Computed values

[DFT-PBEsol] Zr2TiAg in P42/mmc: bulk modulus = 116 GPa
[SevenNet-0 (machine-learned potential)] Nb2In in I4/mmm, No. 139 (remark: without LO-TO splitting): highest zone-center phonon frequency = 178 cm-1
[DFT-r2SCAN] Ta2WMo in Fm-3m, No. 225: Drude plasma energy (mean over directions) = 7.938 eV, resistivity times mean free path, ρλ (mean over directions) = 6.642 10⁻¹⁶ Ω m²
[DFT-r2SCAN] Na2Li4PSb in Pmm2, No. 25 (remark: without LO-TO splitting): highest zone-center phonon frequency = 460 cm-1
[DFT-r2SCAN] In2Al4P5Bi in P3m1, No. 156 (remark: doubtful: the gap is so narrow that the bands may be crossed or inverted): calculated band gap = 0.05 eV
[DFT-PBEsol] ScTa5 in Cmmm, No. 65: volume = 18.2 Å³/atom
[GLLB-SC] MgZnSe2 in P-4m2, No. 115, pressure: 2 GPa: calculated smallest direct gap = 3.451 eV
[DFT-r2SCAN] cubic BTO: highest zone-centre vibration of the computed cell = 749.1 cm⁻¹
[HSE06+D3] orthorhombic silicon disulfide in Ibam, No. 72, +3% [100] uniaxial strain: lowest optical phonon at the zone centre (negative if imaginary) = 56.26 cm⁻¹
[PET-OMAD-S (machine-learned potential)] ferroelectric lithium tantalate in R3c, No. 161: volume = 10.5 Å³/atom; vs expt.: volume 10.57 Å³/atom (293 K, diffraction)
[EAM (force field)] AuPd2 in I4/mmm: volume = 15.5 Å³/atom
[DFT-r2SCAN] Ba2HfFeO6 in Fm-3m, No. 225: lattice constant a = 8.108 Å, density = 7.540 g/cm³, mean distance to the nearest neighbour = 2.162 Å